## wurtzite AlN in P6_3mc, No. 186, -0.75% uniaxial strain along [11-20]
GW (G0W0@PBE) results
calculated energy band gap: 5.56 eV
measured: unstrained AlN (wurtzite, P63mc): band gap 6.2 eV (300 K, direct)

## rhombohedral CdPbSe2 in R-3m, No. 166
TPSS results
calculated energy band gap: 0.58 eV

## rhombohedral Al2LaO6Y in R32, No. 155
GW (G0W0@PBEsol) results
calculated energy band gap: 6.91 eV

## trigonal Cd2Mg6S5Se3 in P3m1, No. 156, +3% biaxial strain in the (0001) plane, other dimensions held
PBE0@PBE results
calculated energy band gap: 2.93 eV

## monoclinic GeN4Si2 in Pm, No. 6, +1% biaxial strain in the (100) plane
HSE06@PBE results
calculated energy band gap: 4.90 eV

## ZrTiSe4 in P-4m2
PBE results
remark: doubtful: the gap is so narrow that the bands may be crossed or inverted
calculated energy band gap: 0.04 eV

## orthorhombic AuSbSn8 in C222, No. 21, +1.5% biaxial strain in the (010) plane, other dimensions held
vdW-DF-cx results
calculated energy band gap: 0.00 eV

## NaLiBi2O6 in R3, on the lattice of NaLiNb2O6
PBE results
calculated energy band gap: 1.51 eV

## monoclinic GeIrPt3Si3 in Pm, No. 6
r2SCAN results
calculated energy band gap: 0.00 eV

## MoSe3TeW, nanosheet
optB88-vdW results
calculated energy band gap: 1.43 eV

## rock-salt SeSr in Fm-3m, No. 225
GW (G0W0@PBE) results
calculated energy band gap: 3.60 eV
measured: band gap 3.81 eV (NaCl type, single crystal, 2 K, indirect, X conduction band to Γ valence band)

## hexagonal Mo2NbS8Sn in P-6m2, No. 187
LDA results
calculated energy band gap: 0.00 eV

## orthorhombic H3HfV in Cmcm, No. 63
PBE results
calculated energy band gap: 0.00 eV

## trigonal GeO8Si3 in P3, No. 143, -1.2% biaxial strain in the (0001) plane
AM05 results
calculated energy band gap: 4.61 eV

## willemite-II N4Si3 in I-43d, No. 220
TPSS results
calculated energy band gap: 4.13 eV
measured: N4Si3 (amorphous): band gap 5.0 eV (298 K)

## SnGe in F-43m
LDA+SOC results
calculated energy band gap: 0.00 eV

## hexagonal La2MoN2O2 in P-6m2, No. 187
PBE results
calculated energy band gap: 0.00 eV

## NiZrO3 in R3c
PBEsol results
calculated energy band gap: 1.15 eV

## monoclinic FeRuS4 in P2/m, No. 10, +1% biaxial strain in the (010) plane
GW (G0W0@PBEsol) results
calculated energy band gap: 0.58 eV

## HfPtS2Se2 in P3m1, +2% uniaxial strain along [1-100]
PBE+D3(BJ) results
calculated energy band gap: 0.26 eV

## trigonal As2Ga3P in P3m1, No. 156
HSE06 results
calculated energy band gap: 1.38 eV

## tetragonal InLiO2 in I4_1/amd, No. 141, +3% biaxial strain in the (001) plane
WC results
calculated energy band gap: 1.94 eV
measured: InLiO2 (I41/amd): optical gap 4.0 eV (from a Tauc plot, at an unstated temperature, by diffuse reflectance, on a powder)

## LiAlCl2Br2 in Cm
PBE+D3(BJ) results
calculated energy band gap: 3.26 eV

## rhombohedral Cd2GeO6Sn in R3, No. 146, on the lattice of Zn2SnGeO6
PBE+D3 results
calculated energy band gap: 1.37 eV